orthorhombic tridymite (SiO₂) (No. 20) (-2% axial strain in the [001] direction) was studied in r2SCAN, where its computed Eg equals 6.36 eV. Experiment gives unstrained SiO2 (amorphous, fused silica) a band gap of 9.0 eV (298 K).
ZnAlAsSe (R3m) was studied in evGW0@PBEsol, where its computed lowest direct band-gap energy E_dir equals 2.537 eV.
Within HISS+SOC, orthorhombic CoAs (No. 62) is found to have a V/N of 12.6 Å³ per atom. In experiments on it, the volume is 13.52 Å³/atom (diffraction).
Within mBEEF, tetragonal Li₂N₃Br (No. 127) is found to have a V/N of 14.8 Å³ per atom.